crystal  space group  case  method  remark  volume per atom [Å³/atom]  measured
CsCl-type LuHg  -  -  PET-OMAD-S (machine-learned potential)  -  23.1  volume 23.46 Å³/atom (diffraction)
LiScAgAl  I-4m2  -  r2SCAN-L  -  16.8  -
TaVPd2Si4  P4/mmm  -  PET-MAD-S 1.6 (machine-learned potential)  -  13.7  -
SrMg₂Zr₂O₇  Imm2  -  DFT-PBEsol  -  12.6  -
VNiSi  Imma  -  SCAN  -  11.5  -
MgW₂Si₂  P4/mbm  -  DFT-HSE06  -  14.4  -
Cs2FeGeTe4  I-42m  -  DFT (LDA)  -  34.5  -
TiGeO₄  Cmmm  -  DFT-PBEsol  -  9.9  -
In3Al2P3Sb2  Imm2  -  DFT-HSE06  -  26.6  -
Pd₃Zn  Pm-3m  ε_biax = -0.75% in the (001) plane  DFT-HSE06  -  14.7  -
Ba₂Ag  I4/mmm  -  r2SCAN+D4  -  43.0  -
CoAuIn  Imma  -  DFT-HSE06  -  18.1  -
Ta₂TiNi  P4mm  -  MACE-MPA-0 (machine-learned potential)  -  15.9  -
AgGaSSe  I2₁2₁2₁  -  HISS  -  23.0  -
Hf3Zr  Pmm2  -  SOGGA  -  21.7  -
Mo₂Ag₂Cu  I4mm  under 4 GPa  EAM (force field)  doubtful: it relaxed to a cell whose proportions differ from the given one's by over 8%  15.9  -
Co₄Pt₂Ni₂AlSi₃  Fmm2  -  DFT-PBEsol  -  13.0  -
Rb₄TeHI  I4mm  -  DFT-PBEsol  -  39.5  -
ordered AlTe₀.₅Se₀.₅  C2  -  DFT-PBEsol  -  22.0  -
C₃Si₅  I-42m  -  DFT (LDA)  -  12.2  -
WFe3Si2  P4/mmm  +1.5% uniaxial strain along [100]  SevenNet-0 (machine-learned potential)  -  11.6  -
MgCd2Se3  Cmc21  -  PET-OMat-S (machine-learned potential)  -  28.9  -
SrScPd₂Al  I-4m2  -  DFT (LDA)  -  20.5  -
CsRbV₂N₄  F-43m  -  DFT-PBEsol  -  17.6  -
SrCaTi₂N₄  P4mm  -  DFT-r2SCAN  -  14.0  -
SrAg₄In  F-43m  -  r2SCAN-L  -  21.9  -
TaInSe₂  P-6m2  -  PET-MAD-S 1.6 (machine-learned potential)  -  24.0  -
Ta₂TiSi₂C₅  P3m1  -  PET-MAD-S 1.6 (machine-learned potential)  -  12.3  -
W₂CuAl₅  P4/mmm  -  PET-OMAD-S (machine-learned potential)  -  14.4  -
NbCu₂  P6/mmm  -  WC  -  13.3  -
ZrVSb  I4/mmm  -  optB86b-vdW  -  19.4  -
Hg₃Se₂Te  Imm2  -  DFT-PBEsol  -  30.6  -